Calculated properties

At the PBEsol level, rhombohedral Al2PSb in R3m, #160 (-0.8% (0001) biaxial strain) shows a strain energy E_s of 1.361 meV atom⁻¹ and an average in-plane stress (tensile positive) of -1.113 GPa.

According to LDA, monoclinic Al4AsN3 in Cm, #8 has a density of electronic states g(E) within roughly 0.2 eV on either side of the Fermi level of 0.052 states/eV per atom.

According to PBE+D3(BJ), trigonal In5GaTe2Se4 in P3m1, #156 has an a of 4.094 angstrom, a lattice parameter c of 25.02 angstrom, a mass per unit volume of 5.556 g/cc, a mean nearest-neighbour (NN) spacing of 2.697 angstrom, a minimum first-shell coordination distance d_min of Ga of 2.580 angstrom and a longest Ga–neighbour distance in the first coordination sphere of 2.635 angstrom.

At the GFN1-xTB (tight binding) level, cubic InN (indium(III) nitride) in F-43m, #216 shows an isotropic shear modulus μ (Hill approximation) of 30.52 GPa, a Young's modulus (Voigt–Reuss–Hill average) of 80.94 GPa, an energy relative to wurtzite of -9.39 meV atom⁻¹, a Poisson's ratio (Voigt–Reuss–Hill average) of 0.326, a Vickers hardness (empirical model) of 4.608 GPa and a polycrystalline longitudinal sound velocity of 4.388 km s⁻¹. Measurements on InN (P63mc) find a Vickers hardness of 11.2 GPa.

According to PW91, NbN in Fm-3m has a volume of 10.8 A^3/atom. Experiment gives NbN (Fm-3m) a volume of 10.47 Å³/atom (diffraction).

According to LDA, α-pentatantalum trisilicide (-0.5% (001) biaxial strain) has a density of electronic states g(E) within roughly 0.4 eV on either side of the Fermi level of 0.359 states/eV per atom, a strain energy E_s of 1.103 meV atom⁻¹ and an average in-plane stress (tensile positive) of -2.274 GPa.

At the PBEsol level, tetragonal MnO2 (manganese dioxide) in P4_2/mnm, #136 (in the unit cell of TcO2) shows a mean nearest-neighbour (NN) spacing of 1.875 angstrom and an average Mn-site bond length (6 nearest neighbors) of 1.947 angstrom.

At the MACE-MPA-0 (machine-learned potential) level, hexagonal Rb3Cl2Br in P-6m2, #187 (under uniaxial strain of +2.4% in the [0001] direction) shows a volume of 39.2 A^3/atom.

At the PBE level, triclinic Be10ZnCdO12 in P1, #1 (+3% (010) biaxial strain) shows an electron effective mass m* of 0.56 m₀.

At the PBE+D3(BJ) level, Hf3ZrSe8 in P2/m (-0.75% biaxial strain in the (100) plane) shows a longest Se–neighbour distance in the first coordination sphere of 2.678 angstrom and a lattice strain perpendicular to the (100) planes of 0.284 %.

According to PBE+U, orthorhombic La4TlNiO8 in Cmmm, #65 has a max. atomic spin moment m_s of 1.630 μB.

According to PBEsol, trigonal Cd2BeSe3 in P3m1, #156 has an electron effective mass m* of 0.10 m₀.

According to PET-MAD-S 1.6 (machine-learned potential), tetragonal Zr2NbMo2C5 in I4/mmm, #139 has an isotropic shear modulus μ (Hill approximation) of 133.0 GPa, a Young's modulus (Voigt–Reuss–Hill average) of 339.4 GPa, an elastic constant C11 of 413.8 GPa, an elastic constant C12 of 234.5 GPa, an elastic constant C13 of 102.7 GPa and an elastic constant C33 of 568.6 GPa.

According to PBE, monoclinic Ga2Al2P3As in Cm, #8 (under uniaxial strain of +1.5% in the [001] direction) has an electron effective mass m* of 0.14 m₀.

At the r2SCAN level, trigonal CdSnPbCl6 in P312, #149 shows a formation enthalpy of -1.23 eV atom⁻¹.

At the WC+SOC level, an atomically thin sheet of HfS2 (hafnium disulphide) shows an electron effective mass m* of 0.40 m₀.